According to DFT-PBE, the Au2O3(010) surface in #43 (d_slab = 6.5 Å) has an ionization energy of 6.56 eV.
At the DFT-PBE level, the HfMoN2(11-20) surface in #187 (d_slab = 4.5 Å) (remark: doubtful: it includes the strain energy of another functional's geometry) shows a surface energy of 1.60 J/m².
According to revPBE+D3(BJ), the In3Al2As2Sb3(11-20) surface in #160 (d_slab = 8.9 Å) (remark: doubtful: it includes the strain energy of another functional's geometry) has a surface energy of 0.67 J/m².
At the DFT-PBE level, the (100) surface of GaBP2 in P-4m2 (12.3 Å film) shows a surface energy of 0.82 J/m².
According to MACE-MPA-0 (machine-learned potential), the anti-CdI2-type Ti2O(10-10) surface (d_slab = 15.3 Å) has a surface energy of 2.07 J/m².
At the DFT-PBE level, a neutral Li interstitial in LaCrO3 in R-3c (30-atom cell) (remark: doubtful) shows a net spin moment of the cell of 0.098 μB and a largest spin moment on one atom of 2.720 μB.
At the MACE-MPA-0 (machine-learned potential) level, LaY7O8H8 in #99 shows a shear modulus (Hill average) of 66.71 GPa, a Young's modulus (Hill average) of 167.1 GPa, a highest zone-centre vibration of the computed cell of 1128 cm⁻¹, an energy of mixing from LaOH and YOH in the P4/nmm structure of 6.525 meV/atom, a Poisson's ratio (Hill average) of 0.253 and a longitudinal speed of sound in a polycrystal of 6.474 km/s.
At the DFT-PBE level, Bi6Sb2AsPO8Cl2 in #1 shows a formation energy of -0.94 eV per atom.
At the DFT-r2SCAN level, the CoCu(001) surface in #10 (d_slab = 6.1 Å) (remark: doubtful: it includes the strain energy of another functional's geometry) shows a surface energy of 1.85 J/m².
According to optB88-vdW, Al has a shear modulus (Hill average) of 15.58 GPa, a Young's modulus (Hill average) of 43.35 GPa, an elastic constant C11 of 76.25 GPa, an elastic constant C12 of 61.23 GPa, an elastic constant C44 of 25.30 GPa and a Poisson's ratio (Hill average) of 0.391. Measurements on it find a shear modulus of 25 GPa (approximate), a Young's modulus of 69 GPa (bulk), a C11 of 107 GPa (single crystal, 300 K), a C12 of 60.7 GPa (300 K), a C44 of 28 GPa (fcc, single crystal, 300 K, literature measurements) and a Poisson's ratio of 0.34.
At the PBE+D3(BJ) level, a sheet of Sn3S4Se2 in #12 (1 monolayer) shows a formation energy of -0.41 eV per atom.
According to DFT-PBEsol, the Al2CTe(11-20) surface in #160 (d_slab = 11.0 Å) has an electron affinity of 4.07 eV.
At the DFT (LDA) level, a neutral As-on-Ga antisite defect (AsGa) (site 3 of 3) in ordered Ga0.5Al0.5As in #1 (24-site supercell) shows a mean outward shift of the defect site's first shell of neighbours of 0.119 Å and a largest shift of a host atom of 0.153 Å.
According to HSE06@PBE, the (100) surface of SnSi3 in Pmn21 (4.0 Å film, hydrogen-capped) has a calculated band gap of 2.67 eV.
At the DFT-PBEsol level, the ordered Hf0.5Ti0.5O2(001) surface in #13 (d_slab = 10.1 Å) shows a surface energy of 1.18 J/m².
According to r²SCAN+rVV10, a (001) film of FeSi (about 9 Å thick, with Ni for the outermost Fe) (remark: doubtful: the gap is so narrow that the bands may be crossed or inverted) has a calculated smallest direct gap of 0.308 eV.
According to DFT-PBE, the (001) surface of Ni3Te2 in P21/m (15.2 Å film) has a surface energy of 0.62 J/m².
At the DFT-PBE level, the MgIn5(10-10) surface in #189 (d_slab = 20.2 Å) shows a surface energy of 0.35 J/m².
At the DFT-PBE level, the InAlO3(100) surface in #12 (d_slab = 12.8 Å) shows a mean distance to the nearest neighbour of 1.862 Å, a distance between the film's outermost nuclei of 10.61 Å and a shortest distance between two atoms of 1.764 Å.
According to DFT-PBEsol, Ni3Sn-type Ti3In (remark: doubtful) has a density of states within about 0.2 eV of the Fermi level of 0.867 states/eV per atom.
At the DFT-PBEsol level, a substitutional B impurity at the Si site (BSi) (site 4 of 11) in Ge3Si11 in #44 (9.09% B-doped) shows a lattice constant a of 3.788 Å, a lattice constant b of 3.786 Å, a lattice constant c of 37.69 Å, a mean distance from the doped site to its 4 nearest neighbours of 2.124 Å and a change in volume per atom of -6.091 %.
According to r²SCAN+D3(BJ), a substitutional S impurity at the Se site (SSe) (site 4 of 4) in ordered In0.75Ga0.25Se in #156 (on 1 of 16 sublattice sites) (remark: doubtful: it includes the strain energy of another functional's geometry) has a substitution energy of -0.18 eV.
According to DFT-PBE, Sr4Hf4Pb4BiAs in P1 has a formation energy of -0.32 eV per atom.
According to MACE-MPA-0 (machine-learned potential), ordered Cd0.5Zn0.5S in #156 has a volume of 23.1 Å³ per atom.